Calculated properties

formula & functional & DFT-PBE0 energy gap E_g [eV] & observed \\
\hline
berlinite-type BPO4 & PBE0 & 10.12 & - \\
cobalt blue (CoAl2O4) & PBE0 & 5.70 & CoAl2O4 (Fd-3m): band gap 3.9 eV (powder, nanostructure, diffuse reflectance) \\